monoclinic gallium telluride in C2/m, #12; revPBE (remark: it relaxed far from the starting structure); total (electronic + ionic) dielectric constant 7.6 [measured: static permittivity 9.66 (monoclinic, in the basal plane)]
lithium triniobate in P21/c, #14; HSE06 hybrid DFT; total (electronic + ionic) dielectric constant 35.0 [measured: static permittivity 34]
bismuth tantalate in Pnna, #52; BLYP; total (electronic + ionic) dielectric constant 46.0 [measured: BiTaO4 (phase not stated): static permittivity 43.5 (ceramic, at microwave frequency)]
MgO in Fm-3m; r²SCAN0; total (electronic + ionic) dielectric constant 9.2 [measured: static permittivity 9.6 (cubic)]
wurtzite aluminum nitride in P63mc, #186; r2SCAN meta-GGA; total (electronic + ionic) dielectric constant 8.1 [measured: static permittivity 8.5 (hexagonal)]
calcium fluoride in Fm-3m, #225; HSEsol; total (electronic + ionic) dielectric constant 7.2 [measured: static permittivity 6.79 (fluorite, radio frequency)]
rock-salt cadmium oxide; HSE06+D3; total (electronic + ionic) dielectric constant 16.4 [measured: static permittivity 21.9]
KTP-type potassium titanyl arsenate; r2SCAN meta-GGA; total (electronic + ionic) dielectric constant 18.4 [measured: static permittivity 18]
Sr2Nb2O7 in Cmc21; PBE0; total (electronic + ionic) dielectric constant 54.6 [measured: static permittivity 48 (at 10 kHz)]
lithium tetraborate in I41cd, #110; PBE+D3; total (electronic + ionic) dielectric constant 6.7 [measured: static permittivity 8.2 (single crystal, SAW substrate)]
Ba3 O13 V4 in C2/c, #15; RPBE (remark: it relaxed far from the starting structure); total (electronic + ionic) dielectric constant 12.1 [measured: static permittivity 9.6 (polycrystal, microwave dielectric measurement)]
potassium iodide in Fm-3m, #225; BLYP; total (electronic + ionic) dielectric constant 6.5 [measured: static permittivity 4.94 (NaCl structure)]
phenakite (beryllium silicate); r²SCAN+rVV10; total (electronic + ionic) dielectric constant 5.9 [measured: static permittivity 6.21 (phenacite, single crystal, at 1 MHz, average over directions, two-terminal with edge corrections)]
Al1 Ca2 O6 Ta1 in P21/c, #14; PBE+D3; total (electronic + ionic) dielectric constant 22.0 [measured: Ca(Al0.5Ta0.5)O3 (alloy, perovskite, P21/c): static permittivity 20 (ceramic, microwave frequency)]
cubic cobalt(II) oxide in Fm-3m, #225; PBEsol+U (remark: on the crystal relaxed again in that, with a U of 3.32 eV on Co); total (electronic + ionic) dielectric constant 15.5 [measured: static permittivity 14.8 (295 K, infrared reflectivity)]
Ca1 Fe1 O6 Si2 in C2/c, #15; revPBE; total (electronic + ionic) dielectric constant 11.0 [measured: static permittivity 9 (hedenbergite)]
zinc-blende aluminum phosphide; r²SCANh; total (electronic + ionic) dielectric constant 9.2 [measured: static permittivity 9.8 (zincblende)]
barium azide in P21/m, #11; DFT-LDA; total (electronic + ionic) dielectric constant 6.8 [measured: static permittivity 7.7]
Na2WO4 in Fd-3m; RPBE; total (electronic + ionic) dielectric constant 7.2 [measured: static permittivity 5.6 (powder, microwave dielectric measurement at 13.1 GHz)]
2H-tin disulfide; r²SCAN0; total (electronic + ionic) dielectric constant 11.4 [measured: static permittivity 17.8 (in the basal plane, infrared reflectivity)]
Ba4 Na1 O12 Sb3 in Im-3m, #229; r²SCAN0; total (electronic + ionic) dielectric constant 21.4 [measured: static permittivity 14.8 (cubic, at 1 MHz)]
columbite magnesium niobate; r²SCAN+rVV10; total (electronic + ionic) dielectric constant 21.2 [measured: static permittivity 21.4 (ceramic, at microwave frequency)]
NaCl-type strontium sulfide; RPBE; total (electronic + ionic) dielectric constant 12.7 [measured: static permittivity 9.4]
green phase BaTm2CuO5; DFT (PBEsol); total (electronic + ionic) dielectric constant 20.3 [measured: static permittivity 12.8 (ceramic, microwave frequency)]